Formula & Symmetry & experiment & Method & Result \\
\hline
In6As2Se5S & P1, triclinic & - & HSE06 hybrid DFT & computed smallest direct band-gap energy E_g,dir 1.38 eV; computed band gap including spin-orbit coupling 1.33 eV \\
CaYAlTiO6 & P21, monoclinic & - & HSE06 hybrid DFT & computed smallest direct band-gap energy E_g,dir 5.10 eV; computed band gap including spin-orbit coupling 5.08 eV \\
La2ONBr & I-4m2, tetragonal & - & HSE06 hybrid DFT & computed smallest direct band-gap energy E_g,dir 3.12 eV; computed band gap including spin-orbit coupling 2.38 eV; theoretical density 5.52 g cm⁻³; decomposition energy ΔE_d (compound minus competing phases) 12 meV atom⁻¹ \\
K4Ga2O3(O2)2 & C2 & - & HSE06 hybrid DFT & computed smallest direct band-gap energy E_g,dir 4.07 eV; computed band gap including spin-orbit coupling 4.07 eV \\
Pb(SO4)F2 & P21/c, monoclinic & - & HSE06 hybrid DFT & computed smallest direct band-gap energy E_g,dir 2.89 eV \\
RbInO2 & R-3m, rhombohedral & - & HSE06 hybrid DFT & computed smallest direct band-gap energy E_g,dir 3.80 eV; computed band gap including spin-orbit coupling 3.62 eV \\
KAg2PS4 & I-42m, tetragonal & optical gap = 2.92 eV (at an unstated temperature, from a Tauc plot) & HSE06 hybrid DFT & computed smallest direct band-gap energy E_g,dir 3.06 eV; computed band gap including spin-orbit coupling 2.39 eV; theoretical density 3.70 g cm⁻³; decomposition energy ΔE_d (compound minus competing phases) -19 meV atom⁻¹ \\
Hf2Ni2InSb & I-42d, tetragonal & - & HSE06 hybrid DFT & computed smallest direct band-gap energy E_g,dir 0.45 eV; computed band gap including spin-orbit coupling 0.38 eV \\
HfGe8Si3Se24 & P1 & - & HSE06 hybrid DFT & computed smallest direct band-gap energy E_g,dir 2.26 eV \\
In3TaO7 & P-1, triclinic & - & HSE06 hybrid DFT & computed smallest direct band-gap energy E_g,dir 3.10 eV; computed band gap including spin-orbit coupling 3.09 eV \\
Cd2GeS4 & I-4, tetragonal & - & HSE06+D3 & computed smallest direct band-gap energy E_g,dir 2.90 eV; computed band gap including spin-orbit coupling 2.87 eV; theoretical density 4.46 g cm⁻³; decomposition energy ΔE_d (compound minus competing phases) 5 meV atom⁻¹ \\
γ-Bi2MoO6 & - & - & HSE06 hybrid DFT & computed smallest direct band-gap energy E_g,dir 3.25 eV \\
K3ScBr6 & P21/c, monoclinic & - & HSE06 hybrid DFT & computed smallest direct band-gap energy E_g,dir 4.85 eV; computed band gap including spin-orbit coupling 4.69 eV \\
chalcopyrite MgSiAs2 & - & band gap = 1.83 eV & HSE06+D3 & computed smallest direct band-gap energy E_g,dir 1.68 eV; computed band gap including spin-orbit coupling 1.64 eV; theoretical density 3.74 g cm⁻³; decomposition energy ΔE_d (compound minus competing phases) -5 meV atom⁻¹ \\
Cs2NiW3O12 & R32 & - & r2SCAN+U & computed smallest direct band-gap energy E_g,dir 1.40 eV \\
TlBiGe2O6 & P-1, triclinic & - & HSE06 hybrid DFT & computed smallest direct band-gap energy E_g,dir 4.00 eV \\